YGaGe in P-62m, no. 189 was studied in PBEsol, where its heat of formation equals -0.59 eV/atom.
Within Tersoff (force field), Ge3Si in P-4m2, no. 115 (shear strain of +3% between the [100] and [001] directions) (remark: without LO-TO splitting) is found to have an ω_max(Γ) of 437 1/cm.
Within LDA, AuCu9In2 in Cmmm, no. 65 (P = 6 GPa) is found to have an average DOS within approximately ±0.4 eV of the Fermi level of 0.304 states/eV per atom.
InGaSe3 in P63/mmc, no. 194 was studied in PET-MAD-S 1.6 (machine-learned potential), where its C44 equals 28.30 GPa, its ν (Hill average) equals 0.369, its polycrystalline longitudinal sound velocity equals 3.924 km s⁻¹, its transverse sound velocity vt of the polycrystalline aggregate equals 1.787 km s⁻¹ and its θD from the mean sound velocity equals 205.3 K.
Within PBE, PbBi in C2/m, no. 12 is found to have a mean atomic volume of 35.0 Å³/atom.
WMoS4 in P-6m2 (+1.5% biaxial strain in the (0001) plane) was studied in optB88-vdW, where its strain energy Es equals 6.832 meV atom⁻¹ and its ⟨σ∥⟩ (tension positive) equals 3.837 GPa.
CuAu-I ordered InGaAs2 in P-4m2, no. 115 was studied in LDA (remark: doubtful), where its C44 equals 44.40 GPa, its ν (Hill average) equals 0.289, its empirical Vickers hardness estimate equals 4.833 GPa, its polycrystalline longitudinal sound velocity equals 4.398 km s⁻¹, its transverse sound velocity vt of the polycrystalline aggregate equals 2.394 km s⁻¹ and its θD from the mean sound velocity equals 272.4 K.
Within PBEsol, anti-K2NiF4-type Ca4Sb2O is found to have a heat of formation of -1.77 eV/atom.
Zn2AsBr in P3m1 was studied in LDA (remark: doubtful), where its G_VRH equals 5.61 GPa, its VRH Young's modulus equals 16.12 GPa, its C11 equals 73.26 GPa, its C12 equals 70.94 GPa, its C13 equals 16.85 GPa and its C33 equals 56.37 GPa.
Within vdW-DF-C09, fluorite CdF2 (uniaxial [110] strain of -4.5%) is found to have a mean atomic volume of 13.1 Å³/atom. As measured, unstrained CdF2 (Fm-3m) has a volume of 13.03 Å³/atom (diffraction).
AlSb in F-43m was studied in r2SCAN, where its mean atomic volume equals 29.6 Å³/atom. When AlSb (F-43m) is measured, the volume is 28.86 Å³/atom (diffraction).
MgCd2CoO4 in Cm, no. 8 was studied in r2SCAN, where its computed VBM–CBM gap equals 0.00 eV.
Within PBEsol, Ge5Si3 in R3m, no. 160 (uniaxial [0001] strain of +2.25%) is found to have a computed minimum direct band gap of 0.675 eV.
Within PBE, Ca2TiNbO6 in P4/mmm is found to have a mean atomic volume of 12.4 Å³/atom.
Within LDA, α-quartz SiO2 in P3121, no. 152 (+3% (11-20) biaxial strain, out-of-plane dimension fixed) is found to have a strain energy Es of 7.325 meV atom⁻¹ and a ⟨σ∥⟩ (tension positive) of 3.094 GPa.
Within MACE-MPA-0 (machine-learned potential), P2S5 in Fdd2, no. 43 (remark: doubtful: it relaxed to a cell whose proportions differ from the given one's by over 8%) is found to have a mean atomic volume of 28.1 Å³/atom.
Within PBEsol, β-MnB (P = 3 GPa) is found to have a magnetic moment per atom of 0.88 μB/atom. When MnB (Pnma) at ambient pressure is measured, the saturation moment per atom is 0.97 μB (0 K).
Within PBEsol, Pb3Zr2Se7 in I4/mmm, no. 139 (in the unit cell of Pb3Zr2S7) is found to have an average DOS within approximately ±0.4 eV of the Fermi level of 0.270 states/eV per atom.
A 2D form of Mo2SeS3 was studied in HSE03 (remark: doubtful), where its CBM depth below vacuum equals 3.67 eV.
BaHfZn2 in P4/mmm, no. 123 (uniaxial [110] strain of -1%) was studied in SevenNet-l3i5 (machine-learned potential) (remark: doubtful: it relaxed to a cell whose proportions differ from the given one's by over 8%), where its mean atomic volume equals 24.5 Å³/atom.
Nb4CN3 in Cm, no. 8 was studied in BLYP (remark: doubtful: it includes the strain energy of another functional's geometry), where its heat of formation equals -0.99 eV/atom.
Within rev-vdW-DF2, SnGeTe2 in Pmn21, no. 31 is found to have a mean atomic volume of 30.0 Å³/atom.
Sc2O3 in R-3c, no. 167 (in the unit cell of In2O3) was studied in HSEsol, where its computed minimum direct band gap equals 5.795 eV. Experimentally, unstrained Sc2O3 (cubic, Ia-3) has a band gap of 6.0 eV.
ScGaN2 in R-3m (-1.5% uniaxial strain along [11-20]) was studied in PBEsol, where its length of lattice vector c equals 14.81 Å, its ρ equals 5.785 g cm⁻³, its ⟨dNN⟩ equals 2.140 Å, its min. Ga–1NN distance equals 2.123 Å, its distance from Ga to its farthest first-shell neighbor equals 2.191 Å and its avg. transverse strain εT equals 0.456 %.
Within PBEsol, Ag2HfMoO6 in R-3 is found to have a mean atomic volume of 12.0 Å³/atom.
Within PBE+D3(BJ), Ga3AlP4 in Pmm2 is found to have an effective mass of electrons of 0.32 m₀.
PbZrO3 in P4mm, no. 99 (+1.5% (001) biaxial strain, out-of-plane dimension fixed) was studied in MACE-MPA-0 (machine-learned potential) (remark: without LO-TO splitting), where its ω_max(Γ) equals 528 1/cm.
Within SevenNet-0 (machine-learned potential), HfNbN2 in C2, no. 5 is found to have a mean atomic volume of 11.4 Å³/atom.
Within PET-OMat-S (machine-learned potential), AgAuNi2In8 in P422 is found to have a C44 of 6.84 GPa, a ν (Hill average) of 0.402, a polycrystalline longitudinal sound velocity of 3.071 km s⁻¹, a transverse sound velocity vt of the polycrystalline aggregate of 1.245 km s⁻¹ and a θD from the mean sound velocity of 152.6 K.
Within PBEsol, Cs2AgSbCl6 in I4/mmm, no. 139 is found to have a lattice parameter a of 7.474 Å, a length of lattice vector c of 10.56 Å, a ρ of 3.987 g cm⁻³ and a ⟨dNN⟩ of 2.858 Å.
BaSrPCl in P4/mmm was studied in LDA, where its average DOS within approximately ±0.2 eV of the Fermi level equals 0.151 states/eV per atom and its mean carrier speed at the Fermi energy equals 2.784 10⁵ m/s.
CuSn4 in Ccce, no. 68 (-3% biaxial strain parallel to (010)) was studied in PBEsol (remark: doubtful: the k-mesh, or the interpolation on it, may be too coarse), where its ⟨σ∥⟩ (tension positive) equals -4.527 GPa.